DFT results

At the r2SCAN meta-GGA level, orthorhombic hafnium vanadium niobium nitride (HfVNb2N4) (Pmm2, orthorhombic) (on the lattice of HfTiNb2N4) shows a calculated band gap of 0.0 eV.
According to PBE+SOC, InAs (P4/mmm) (on the lattice of InSb) has a calculated band gap of 0.0 eV. Experimentally, unstrained InAs (F-43m) has a band gap of 0.35 eV (298 K).
At the DFT-LDA level, ZrSn4S8Se2 (P3m1) (+0.5% biaxial strain in the (0001) plane) shows a calculated band gap of 0.5 eV.
At the HSE06@PBE level, monoclinic HfSi3O8 (C2, monoclinic) (+1.6% uniaxial strain along [001]) shows a calculated band gap of 6.8 eV.
At the PBE0@PBE level, monoclinic SnGeSiS6 (Cc, monoclinic) (at 2 GPa) shows a calculated band gap of 3.4 eV.
According to mBJ, trigonal ordered InP0.5As0.5 (P3m1, trigonal) (-0.5% uniaxial strain along [0001]) has a calculated band gap of 1.1 eV.
According to LAK, tetragonal ordered Hf0.5Zr0.5B (P4/mmm, tetragonal) has a calculated band gap of 0.0 eV.
At the PBE0@PBE level, M'-YTaO4 (P2/c, monoclinic) (at 5 GPa) shows a calculated band gap of 6.6 eV. Measurements on YTaO4 (P2/c) find an optical gap of 5.1 eV (at an unstated temperature, from absorption and luminescence, on a powder).
At the DFT (PBE) level, tetragonal HfZrSiGeO8 (I-4m2, tetragonal) (-3% uniaxial strain along [110]) shows a calculated band gap of 4.7 eV.
According to DFT (PBEsol), SrRuO3 (I4/mcm) (+1.6% biaxial strain in the (001) plane) has a calculated band gap of 0.0 eV. Experiment gives unstrained SrRuO3 (Pnma) a band gap of 0 eV (a metal, no gap).
According to DFT (PBEsol), monoclinic As2Sb2SeTe5 (Pm, monoclinic) (+1% biaxial strain in the (001) plane, other dimensions held) (remark: doubtful: the k-points may have missed a band edge, or a crossing of bands) has a calculated band gap of 0.2 eV.
According to HSE03, 1T-TiSe2 has a calculated band gap of 0.0 eV. Experimentally, it has a band gap of 0.08 eV (1T, normal state (1x1x1), 300 K, ARPES).
At the AM05 level, In2CS (P3m1) shows a calculated band gap of 0.0 eV.
According to HSE06@PBE, trigonal ordered Ge0.5Si0.5C (P3m1, trigonal) has a calculated band gap of 2.6 eV.
At the GW (G0W0@PBE) level, Al3PAsSb (P3m1) (+2% uniaxial strain along [11-20]) shows a calculated band gap of 1.0 eV.
At the GW (G0W0@LDA) level, Al3P2As (P3m1) shows a calculated band gap of 1.8 eV.
According to DFT (PBEsol), a 2D form of MoReSe3S (+2.4% uniaxial strain along a shortest lattice vector) has a calculated band gap of 0.0 eV.
At the DFT-LDA level, orthorhombic hafnium platinum silicide (HfPtSi2) (Pmc21, orthorhombic) (remark: doubtful: it relaxed to a cell whose proportions differ from the given one's by over 8%) shows a calculated band gap of 0.0 eV.
According to DFT (PBE), hexagonal Au-Cu compound AuCu (P63/mmc, hexagonal) has a calculated band gap of 0.0 eV.
According to DFT (PBEsol), CaNi2O4 (I41/a) (+1.2% biaxial strain in the (001) plane) has a calculated band gap of 0.0 eV.
At the DFT (PBEsol) level, orthorhombic tantalum niobium oxide (TaNbO5) (Pmn21, orthorhombic) (-1.5% biaxial strain in the (010) plane) shows a calculated band gap of 2.3 eV.
At the DFT-LDA level, W3GeSi5 (Fmm2) (at 8 GPa) shows a calculated band gap of 0.0 eV.
According to PBE+D4, orthorhombic tridymite (SiO2) (C2221) has a calculated band gap of 6.3 eV. Experimentally, SiO2 (phase not stated) has a band gap of 9.0 eV (indirect).
At the DFT (PBE) level, tetragonal hafnium thallium aluminum phosphide (HfTlAlP2) (P-4m2, tetragonal) shows a calculated band gap of 0.0 eV.
At the DFT (PBEsol) level, orthorhombic Fe-Pt-Ni compound Fe2PtNi (Pmmm, orthorhombic) (+2% biaxial strain in the (001) plane) shows a calculated band gap of 0.0 eV.
According to r2SCAN meta-GGA, Cd3In2GeO8 (Cm) has a calculated band gap of 0.8 eV.
At the DFT (PBEsol) level, trigonal B2NAs (P3m1, trigonal) shows a calculated band gap of 0.0 eV.
At the DFT (PBE) level, a sheet of GeBiSbTe4 shows a calculated band gap of 0.3 eV.
According to HSE06@PBE, tetragonal ordered Al0.5Ga0.5As (P-4m2, tetragonal) (on the lattice of AlGaP2) has a calculated band gap of 1.9 eV.
According to HSE06 hybrid DFT, Hg2ZnSeTe2 (I-4m2) has a calculated band gap of 0.3 eV.
At the PBE0 level, monoclinic SnSSe (C2/m, monoclinic) shows a calculated band gap of 2.0 eV. Experiment gives SnSSe (alloy, P-3m1) a band gap of 1.59 eV (nanostructure, diffuse reflectance).
According to HSE06@PBE, CsCaH3 (Pm-3m) (+2% biaxial strain in the (111) plane) has a calculated band gap of 4.2 eV.